1. malayaite (CaSnSiO₅): r2SCAN average volume per atom 12.2 Å^3/atom [experiment: volume = 12.17 Å³/atom (diffraction)]
2. tetragonal iron cobalt germanide Fe₃Co₄Ge (P4/mmm, no. 123): r2SCAN formation energy -0.21 eV/atom
3. monoclinic scandium selenide ScSe₃ (P2₁/m, no. 11): HSE06 with spin-orbit coupling bandgap calculated using HSE06 with SOC 0.00 eV, topological gap (HSE06) 0.00 eV
4. orthorhombic Y₄AsTe₃ (Cmmm, no. 65), (201) surface plane: r2SCAN+rVV10 surface energy σ 0.64 J/m^2
5. CdNpO4 (Cmmm): HSE06, on the structure from r2SCAN, of the electrons alone, at long wavelengths optical anisotropy Δn 0.442, refractive index (RI) 2.141
6. orthorhombic LaBiO₂I₂ (Pmma, no. 51): the static χ⁽²⁾, static, by perturbation theory static Kurtz–Perry effective NLO coefficient dKP 0.00 pm/V, maximum co-polarised NLO coefficient d in the static limit 0.00 pm/V
7. 2H-silver aluminate: r2SCAN0 (remark: without LO-TO splitting) highest optical phonon frequency at Γ 847 cm^-1 [experiment: AgAlO2 (3-layer polytype, R-3m): highest zone-centre phonon = 711 cm⁻¹ (powder, Raman)]
8. chalcopyrite MgSiAs2 (I-42d): r2SCANh average volume per atom 23.2 Å^3/atom
9. tetragonal Zr-Fe-Pt compound Zr₄FePt (I422, no. 97), (301) surface plane: r2SCAN electron work function 3.54 eV
10. cubic zirconium nickel antimonide Zr₃Ni₃Sb₄ (I4̄3d, no. 220): AMSET without the carriers' screening of phonons (r2SCAN's bands fitted to HSE06's, with spin-orbit coupling) μe (AMSET, 600 K) 148 cm2/V·s, maximum n-type power factor at 600 K (AMSET) 36.0 μW/(cm K²), n-type Seebeck coefficient S (10¹⁹ cm⁻³, 600 K, AMSET) -312 μV/K, peak n-type ZT at 600 K with an assumed lattice thermal conductivity 1.15, μe (AMSET, 600 K, second-best axis) 148 cm2/V·s, inverse electron lifetime due to polar phonons in the impurity-free crystal at 600 K 28.3 per ps
11. hexagonal indium monotelluride (P6₃/mmc, no. 194): HSE06+D3 formation energy -0.37 eV/atom [experiment: InTe (I4/mcm): formation enthalpy = -71.2 kJ/mol (298.15 K, direct synthesis in a calorimetric bomb)]
12. tetragonal copper magnesium aluminum selenide CuMg₂AlSe₄ (I4̄2m, no. 121): an optimally tuned hybrid (PBE-based) tuned short-range Fock exchange fraction α 28.0 %, WF spread Ω for the orbital used to tune the hybrid 4.33 Å²
13. ternary skutterudite Ge₃Ir₂Se₃ (R3̄, no. 148): r2SCAN+rVV10 theoretical density 8.82 g cm⁻³, E_hull (compound itself excluded from the hull) -76 meV per atom, atomization energy per atom 4.95 eV/atom [experiment: IrGe1.5Se1.5 (alloy, skutterudite-type, ordered anions, R-3): density = 8.89 g/cm³ (298 K, X-ray density)]
14. monoclinic ordered Ta₀.₃Nb₀.₇ (C2/m, no. 12): r2SCAN net magnetization 0.00 Bohr magnetons per atom
15. ZnInGaTe4 (I-4): r2SCAN+rVV10 theoretical density 5.70 g cm⁻³, E_hull (compound itself excluded from the hull) 3 meV per atom, atomization energy per atom 2.94 eV/atom
16. tetragonal calcium zirconium oxide Ca₃Zr₂O₇ (I4/mmm, no. 139), (110) surface plane: r2SCAN ionization potential 5.90 eV
17. Cu3SbS3 (P212121): an optimally tuned hybrid with spin-orbit coupling calculated band-gap energy 2.07 eV [experiment: Cu3SbS3 (phase not stated): band gap = 1.83 eV (approximate value)]
18. tetragonal potassium gold selenide KAuSe₂ (P4/mbm, no. 127): HSE06 calculated minimum direct band gap 1.95 eV
19. rhombohedral sodium niobium nitride NaNbN₂ (R3̄m, no. 166): r2SCAN formation energy -0.99 eV/atom
20. MnNi2 (I41/amd): r2SCAN shear modulus μ 85 GPa, Young's modulus 220 GPa
21. tetragonal LaTeCl (P4/nmm, no. 129): AMSET without the carriers' screening of phonons (r2SCAN's bands fitted to HSE06's, with spin-orbit coupling) AMSET hole drift mobility at T = 600 K 13 cm2/V·s, p-type PF_max (AMSET, 600 K) 6.5 μW/(cm K²), thermoelectric power from AMSET for 10¹⁹ holes/cm³ at 600 K 369 μV/K, dimensionless figure of merit at 600 K, optimized over hole concentration, for an assumed phonon thermal conductivity 0.32, hole drift mobility along the second-best axis at T = 600 K from AMSET 16 cm2/V·s, polar optical phonon scattering rate of holes in the pure crystal at 600 K 223.6 per ps
22. orthorhombic Th-Co-Ni compound ThCo₂Ni₃ (Cmmm, no. 65): phonons alone in PBEsol, with the spins held in order, at 300 K phonon-limited electron mean free path at 300 K 7.0 nm, ρph(300 K) 26.71 μΩ-cm
23. rhombohedral Y₂SbSe (R3̄m, no. 166): r2SCAN intermediate-to-maximum principal plasma frequency ratio 0.94, solar absorptivity of a planar surface 58 %, daylight transmittance at a film thickness of 10 nm 54 %, negative of the ratio of the real to the imaginary part of the permittivity at 633 nm 0.00, reflectivity at 633 nm 24 %, reflectivity difference ΔR between polarisations at λ = 633 nm 1 points
24. tetragonal Ga₄SnSb₂Te (I4̄, no. 82), temperature: 300: r2SCAN+rVV10 phonon thermal conductivity along the c axis at 300 K from r2SCAN Boltzmann transport calculations 12.40 W/(m·K)